compound  space group  system  functional  remark  highest-frequency Γ mode without LO–TO splitting [1/cm]  expt.
ZrVN<sub>2</sub>  P4/mmm  -  MACE-MPA-0 (machine-learned potential)  not the ground state; without LO-TO splitting  481  -
CuAl<sub>2</sub>  Fm-3m  in the unit cell of PtAl<sub>2</sub>  EAM (force field)  without LO-TO splitting  237  -
Ge-III  -  -1.2% uniaxial deformation along [110]  GFN1-xTB (tight binding)  without LO-TO splitting  218  unstrained Ge (diamond, Fd-3m): highest zone-centre phonon 300.6 cm⁻¹ (Raman)
HfZr<sub>2</sub>MoO<sub>8</sub>  Pmm2  -  PET-OMat-S (machine-learned potential)  without LO-TO splitting  646  -
PtCoSi  F-43m  -  PET-OMat-S (machine-learned potential)  without LO-TO splitting  367  -
Mn<sub>3</sub>Fe<sub>9</sub>Co<sub>4</sub>  Pmmm  -  MEAM (force field)  without LO-TO splitting  297  -
CuSnO<sub>2</sub>  P4mm  -  PBE+D3(BJ)  without LO-TO splitting  530  -
Hg2SeTe  R3m  -  PET-OMat-S (machine-learned potential)  without LO-TO splitting  147  -
CuCoP  P-62m  -  SevenNet-l3i5 (machine-learned potential)  doubtful: it relaxed to a cell whose proportions differ from the given one's by over 8%; without LO-TO splitting  405  -
2H-GaAs  -  at a pressure of 2 GPa  r2SCAN  without LO-TO splitting  280  GaAs (P63mc): highest zone-centre phonon 267 cm⁻¹ (nanostructure, Raman scattering at room temperature)
TiPtNi<sub>2</sub>Si<sub>4</sub>  Pm  -  PET-OMat-S (machine-learned potential)  without LO-TO splitting  411  -
ZrSSe  P-3m1  -  PBE+D3(BJ)  without LO-TO splitting  326  -
MgGeN2  P3m1  -  PET-MAD-S 1.6+D3(BJ) (machine-learned potential)  without LO-TO splitting  859  -
CdO  Fm-3m  at a pressure of 12 GPa  TPSS  without LO-TO splitting  323  CdO (rocksalt, Fm-3m) at ambient pressure: highest zone-centre phonon 262 cm⁻¹ (infrared measurements)
wurtzite AlN  P6<sub>3</sub>mc  (0001) plane strained biaxially by -1.5%, remaining dimensions unchanged  PBE  without LO-TO splitting  728  AlN (F-43m): highest zone-centre phonon 646 cm⁻¹ (film, infrared spectroscopic ellipsometry)
Hg<sub>6</sub>S<sub>5</sub>Se  P3m1  -  PBEsol  without LO-TO splitting  280  -
MgZnSe2  P3m1  -  SevenNet-l3i5 (machine-learned potential)  without LO-TO splitting  300  -
PbZnSSe  P3m1  -  rev-vdW-DF2  without LO-TO splitting  249  -
SiC  P3m1  -  PET-OMAD-S (machine-learned potential)  without LO-TO splitting  956  SiC (3-layer polytype, F-43m): highest zone-centre phonon 795 cm⁻¹ (Raman)
B<sub>3</sub>N<sub>2</sub>P  Imm2  -  PET-OMAD-S (machine-learned potential)  without LO-TO splitting  1009  -
sulvanite Cu<sub>3</sub>NbS<sub>4</sub>  -  [001] axis strained by +2%, remaining dimensions unchanged  MACE-MPA-0 (machine-learned potential)  without LO-TO splitting  407  unstrained Cu3NbS4 (P-43m): highest zone-centre phonon 440 cm⁻¹ (infrared reflectivity)
AuBr  -  isolated sheet, biaxially strained in plane by +2%  SevenNet-l3i5 (machine-learned potential)  doubtful: it relaxed to a cell whose proportions differ from the given one's by over 8%; without LO-TO splitting  214  -
zincblende InP  F-43m  -2% isotropic strain within the (001) plane  PBE  without LO-TO splitting  293  unstrained InP (zincblende, F-43m): highest zone-centre phonon 308.2 cm⁻¹ (4.2 K, quoted from earlier work)
antifluorite K2PtCl6  -  -  PBE  without LO-TO splitting  328  highest zone-centre phonon 346 cm⁻¹ (cubic, powder, Raman and INS)